DFT results

Formula  Symmetry  Case  Functional  Remark  Debye characteristic temperature from elastic data [K]  expt.
B₄P₃Bi  No. 121  -  SOGGA11  -  662.0  -
lithium silver scandium selenide LiAgSc₂Se₄  No. 82  -  GGA-PBEsol  -  153.0  -
CdCs₂ClI₃  No. 71  -  r²SCAN  -  102.9  -
intermetallic Nb₅Pt  No. 12  -  r²SCAN  -  318.1  -
intermetallic BaAg₂  No. 74  cell parameters taken from BaZn₂  HSE  -  167.5  -
intermetallic CsKCdPb  No. 40  -  GGA-PBEsol  -  103.2  -
lithium niobium vanadium telluride Li₂NbVTe₄  No. 187  -  GGA-PBEsol  -  279.9  -
intermetallic TaCoNiAl₅  No. 25  -  GGA-PBEsol  -  491.9  -
hafnium titanium boride HfTi₂B₄  No. 71  -  HSE  -  849.7  -
Mg3Y2LuN3O3  C2/m  -  r²SCAN  -  651.6  -
intermetallic BaCuZn₂  No. 160  -  MACE-MPA-0 (machine-learned potential)  -  206.6  -
copper scandium selenide CuScSe₂  No. 156  -  GGA-PBEsol  -  292.4  -
BaO6Br2  C2/c  -  GGA-PBEsol  -  236.1  -
Al₃Ga₄P₂As₅  No. 44  -  PET-MAD-S 1.6 (machine-learned potential)  -  369.4  -
MgVS2  C2/m  -  GGA-PBEsol  -  507.5  -
magnesium cobalt oxide Mg₂CoO₃  No. 71  -  SevenNet-0 (machine-learned potential)  not the ground state  552.7  -
YSc2Ge4  Immm  on the lattice of YSc2Si4  r²SCAN  -  386.3  -
intermetallic TaCoIrAl₅  No. 25  -  r²SCAN  -  445.1  -
magnesium scandium sulfide MgScS₂  No. 166  -  r²SCAN  -  550.6  -
titanium indium silicide Ti₂InSi  No. 123  cell parameters taken from Ti₂InGa  r²SCAN  -  352.8  -
intermetallic Cu₃Pb  No. 166  -  EAM (force field)  -  217.2  -
rubidium sodium phosphide RbNa₂P  No. 160  -  GGA-PBEsol  -  216.5  -
ordered Sc₃Zr₀.₅Ti₀.₅O  No. 8  cell parameters taken from Sc₆HfZrO₂  GGA-PBEsol  -  435.4  -
intermetallic HfAg  No. 129  -  r²SCAN  -  265.2  -
Pt5Cu7  Cmmm  -  r²SCAN  -  271.3  -
GaNaGeSe₄  No. 82  -  GGA-PBEsol  -  169.9  -
intermetallic Pt₂NiAg₃  No. 12  cell parameters taken from Pt₂NiCu₃  r²SCAN  -  370.7  -
intermetallic Cu₄Zn₃  No. 71  -  GGA-PBEsol  -  324.7  -
Li2HgGeS2Se2  Fmm2  on the lattice of Li2HgSiS2Se2  GGA-PBEsol  -  209.8  -
intermetallic Pd₅Sn  No. 59  -  GGA-PBEsol  -  287.6  -
TaAu3  P-6m2  -  r²SCAN  -  173.3  -
MnP-type WP  Pnma  -  HSE  -  458.5  Debye temperature 472 K (single crystal, calorimetric, low-temperature specific heat)